Calculated properties

According to r2SCAN+D3(BJ), 1T-HfS₂ ([112̄0] axis strained uniaxially by -1.5%) has a lattice constant a of 3.614 Å, a lattice constant c of 5.879 Å, a density of 6.114 g/cm³, a mean distance to the nearest neighbour of 2.525 Å, a shortest distance from S to its first shell of neighbours of 2.525 Å and a longest distance from S to its first shell of neighbours of 2.538 Å. In experiments on unstrained HfS2 (1T layered, P-3m1), a = 3.63, c = 5.86 Å. In experiments on unstrained HfS2 (P-3m1), the density is 6.03 g/cm³.